With evGW0 from r2SCAN, we obtain for As2O3 (P21) a smallest direct gap from eigenvalue self-consistent GW0 of 6.04 eV. Experiment gives As2O3 (monoclinic, P21/c) a band gap of 4.0 eV.

Calculations on Be2SiO4 (Pc) with evGW0 from r2SCAN yield a smallest direct gap from eigenvalue self-consistent GW0 of 10.02 eV. As measured, Be2SiO4 (R-3) has a band gap of 8.5 eV (single crystal, 300 K, estimate from VUV reflection and luminescence excitation spectra).

With evGW0 from r2SCAN, we obtain for Ba6In4NOClF24 (Pm) a smallest direct gap from eigenvalue self-consistent GW0 of 4.87 eV.

With evGW0 from r2SCAN, we obtain for MgPdW2O8 (P42/mmc) a smallest direct gap from eigenvalue self-consistent GW0 of 5.22 eV.